First-principles data

Calculations on NaAgN2O4 (space group #43) with DFT-HSE06 (remark: doubtful: it relaxed to a cell whose proportions differ from the given one's by over 8%) yield a volume of 14.9 Å³/atom. Measurements on NaAgN2O4 (Fdd2) find a volume of 14.39 Å³/atom (diffraction).

With DFT-HSE06, we obtain for ZnSnO3 (space group #30) a volume of 11.0 Å³/atom.